| compound | space group | system | theory | remark | result | expt. |
|---|---|---|---|---|---|---|
| KO4Br | I41/a, No. 88 | - | DFT-PBEsol | - | lattice constant a 5.524 Å; lattice constant c 13.06 Å; density 3.051 g/cm³; mean distance to the nearest neighbour 1.850 Å | - |
| Sb2RuAlO6 | C2/m, No. 12 | 6 GPa | DFT-PBEsol | - | density of states within about 0.2 eV of the Fermi level 0.346 states/eV per atom; spin polarisation near the Fermi level -15.89 % | - |
| cubic cesium tin iodide | Pm-3m, No. 221 | - | DFT (r2SCAN) | - | volume 48.7 Å³/atom | CsSnI3 (Pnma): volume 43.59 Å³/atom (300 K, diffraction) |
| PtSSe | P3m1, No. 156 | P3m1-ordered, unlike-pair fraction 25% | DFT (LDA) | - | density of states within about 0.4 eV of the Fermi level 0.222 states/eV per atom | - |
| cadmium sulfate | Cmcm, No. 63 | - | DFT (LDA) | doubtful: it includes the strain energy of another functional's geometry | energy of formation -1.67 eV/atom | CdSO4 (Pmn21): formation enthalpy -222.5 kcal/mol (298 K) |
| ordered MoS0.25Se0.25Te1.5 | Pm, No. 6 | - | rev-vdW-DF2 | - | volume 23.9 Å³/atom | - |
| Sr3ZrTi2O9 | P4/mmm, No. 123 | - | DFT-PBE | doubtful: it includes the strain energy of another functional's geometry | energy of formation -3.15 eV/atom | - |
| Ru2Ni2CuAl5 | P2/m, No. 10 | +2.4% [001] uniaxial strain | DFT-PBEsol | - | longest distance from Al to its first shell of neighbours 3.180 Å | - |
| ordered In0.5Al0.5As0.5P0.5 | Pmm2, No. 25 | lattice parameters set to InGaAsP values | DFT (LDA) | - | calculated band gap 0.62 eV | - |
| ordered W0.375Mo0.625N | P-3m1, No. 164 | - | DFT (r2SCAN) | - | volume 10.1 Å³/atom | - |
| BiSbSe3 | C2/m, No. 12 | - | PBE+D3(BJ) | - | energy of formation -0.29 eV/atom | - |
| ordered CaSe0.5Te0.5 | R-3m, No. 166 | (10-10) in-plane biaxial strain of -3% | DFT-PBE | - | volume 28.4 Å³/atom | - |
| SnGeSb2Te5 | P1, No. 1 | P1-ordered, unlike-pair fraction 44% | SevenNet-l3i5 (machine-learned potential) | - | energy of formation -0.13 eV/atom | - |
| MgCdNi4O8 | F-43m | - | DFT-PBE | doubtful: it includes the strain energy of another functional's geometry | energy of formation -1.04 eV/atom | - |
| PbCdBr4 | - | two-dimensional crystal, biaxially strained in plane by -0.5% | DFT-PBEsol | - | mean electron mass 0.53 m_e | - |
| TiS2 | - | sheet | DFT (LDA) | - | work function 5.96 eV | - |